First-principles data

Within CHGNet 0.3.0+D3(BJ) (machine-learned potential), Cd2AsCl (R3m, rhombohedral) (-1.2% biaxial strain parallel to (0001)) (remark: doubtful: it relaxed to a cell whose proportions differ from the given one's by over 8%) is found to have a cell volume per atom of 27.8 A^3/atom.
LuAgSb4O12 (P-1, triclinic) was studied in GGA-PBEsol, where its cell volume per atom equals 13.7 A^3/atom.
Within GGA-PBE, Mn6AlIn (Pm-3) is found to have a cell volume per atom of 12.5 A^3/atom.
Within GGA-PBE, wurtzite ZnS (P63mc) is found to have a cell volume per atom of 20.2 A^3/atom. As measured, ZnS (P63mc) has a volume of 19.81 Å³/atom (diffraction).
β-Y2Si2O7 (C2/m, monoclinic) (-1.6% biaxial strain parallel to (100)) was studied in MACE-MPA-0+D3(BJ) (machine-learned potential), where its cell volume per atom equals 13.0 A^3/atom. In the lab, unstrained Y2Si2O7 (C2/m) shows a volume of 12.91 Å³/atom (100 K, diffraction).
CoTi (Pm-3m, cubic) was studied in optB86b-vdW, where its cell volume per atom equals 12.9 A^3/atom.
Within vdW-DF-cx, TaP (P-62m, hexagonal) is found to have a cell volume per atom of 17.7 A^3/atom.
Within GGA-PBEsol, GeSi3 (P-6m2) (+0.75% biaxial strain in the (11-20) plane) is found to have a cell volume per atom of 21.0 A^3/atom.
Within GGA-PBE, Pb2CGe (P6_3mc, hexagonal) (+2.4% uniaxial deformation along [1-100]) is found to have a cell volume per atom of 26.2 A^3/atom.
CaYAl8 (Cmmm, orthorhombic) was studied in GGA-PBE, where its cell volume per atom equals 20.5 A^3/atom.
In3GaO6 (R3) was studied in GGA-PBEsol, where its cell volume per atom equals 11.9 A^3/atom.
Al6PAs5 (Pm, monoclinic) (-3% biaxial strain parallel to (001)) was studied in r²SCAN, where its cell volume per atom equals 21.4 A^3/atom.
Within LDA, HfSSe (P2/m, monoclinic) is found to have a cell volume per atom of 22.1 A^3/atom.
NaI (Fm-3m) was studied in r²SCAN, where its cell volume per atom equals 33.3 A^3/atom. In experiments on it, the volume is 33.90 Å³/atom (diffraction).
Mg2SnGeO6 (Cm) (-0.5% biaxial strain in the (100) plane) was studied in GGA-PBEsol, where its cell volume per atom equals 11.8 A^3/atom.
Within PET-MAD-S 1.6 (machine-learned potential), Sc3YGaN5 (R3m, rhombohedral) is found to have a cell volume per atom of 11.5 A^3/atom.